Calculated properties

| formula | space group | system | functional | remark | result | experiment |
|---|---|---|---|---|---|---|
| Co3InSnS2 | R-3m | +3% biaxial strain in the (11-20) plane | DFT (PBE) | - | lattice constant a 5.404 Å; cell length c 14.03 Å; ρ 6.815 g/cm³; mean nearest-neighbor separation 2.326 Å; shortest bond length from Sn to its first coordination sphere 2.612 Å; largest Sn–ligand distance in the first coordination shell 2.702 Å | unstrained Co3InSnS2 (shandite-type, R-3m): a = 5.311, c = 13.476 Å (hexagonal setting, powder X-ray diffraction) |
| Br$_{6}$PbTi | R3 | - | PET-OMat-S+D3(BJ) (machine-learned potential) | - | bulk modulus 13 GPa | - |
| perovskite F$_{3}$KMg | - | +3% axial strain along [110] at fixed cross-section | PBE+D4 | - | calculated lowest direct bandgap 6.922 eV | - |
| YSc2InN4 | I4/mmm | - | PET-OMat-S (machine-learned potential) | - | lowest zone-centre optic mode frequency (negative when imaginary) 112.5 cm-1 | - |
| GeN$_{8}$Si$_{5}$ | Pm | under biaxial strain of -1.5% in the (001) plane | DFT (PBE) | - | orientationally averaged effective hole mass (harmonic average) 1.191 m_0; mean in-plane stress σ$_{∥}$ (positive = tensile) -6.738 GPa | - |
| CsNiO$_{4}$S | Pnma | - | PBE+U | - | largest single-site spin moment (m$_{max}$) 0.990 μ_B | - |
| Ge$_{2}$N$_{8}$Si$_{2}$SnZr | Pm | under biaxial strain of +3% in the (010) plane | PET-OMAD-S (machine-learned potential) | - | strain energy per atom 23.36 meV/atom; mean in-plane stress σ$_{∥}$ (positive = tensile) 9.460 GPa | - |
| Pt2Mo-type VNi2 | Immm | -1% biaxial strain in the (100) plane | DFT-LDA | doubtful: the average over energy may be far from the value at the Fermi level itself, and can even change the other way | mean density of states in a window of roughly ±0.2 eV centred on E$_{F}$ 0.831 states/eV per atom | - |
| RuIr | P4/mmm | - | revPBE | without LO-TO splitting | highest-frequency Γ mode without LO–TO splitting 160 cm-1 | - |
| SeZr$_{3}$ | P6$_{3}$22 | - | AM05 | - | mean density of states in a window of roughly ±0.2 eV centred on E$_{F}$ 0.683 states/eV per atom | - |
| Ru | - | - | GFN1-xTB (tight binding) | - | second-order elastic constant C$_{44}$ 135.1 GPa; Poisson's ratio (Hill) 0.221; longitudinal sound speed in the polycrystalline material 5.892 km s⁻¹; polycrystalline transverse sound velocity 3.527 km s⁻¹; Debye temperature Θ$_{D}$ from the average sound velocity 481.4 K | C44 181 GPa, Poisson's ratio 0.25 (hcp), longitudinal speed of sound 6530 m/s, transverse speed of sound 3.93 km/s (single crystal, 295 K), Debye temperature 580 K (A3) |
| Hf4Se3S5 | - | sheet, +1.2% biaxial strain in its plane | HSE06@PBE | - | electron affinity (EA) 4.7 eV | - |
| CdSeSnTe | P3m1 | - | PET-OMat-S (machine-learned potential) | without LO-TO splitting | highest-frequency Γ mode without LO–TO splitting 142 cm-1 | - |
| Ru2B3 | P63/mmc | +2% biaxial strain in the (10-10) plane | DFT-LDA | - | mean density of states in a window of roughly ±0.2 eV centred on E$_{F}$ 0.221 states/eV per atom; strain energy per atom 15.09 meV/atom; mean in-plane stress σ$_{∥}$ (positive = tensile) 13.06 GPa | - |
| Bi$_{4}$S$_{3}$Te$_{3}$ | - | ultrathin sheet, isotropic in-plane strain of +0.8% | PBE+D3(BJ) | - | electron affinity (EA) 5.0 eV | - |
| Cl$_{2}$Sr | Pnnm | at the lattice parameters of CaCl$_{2}$ | DFT (PBEsol) | - | lowest zone-centre optic mode frequency (negative when imaginary) -30.58 cm-1 | - |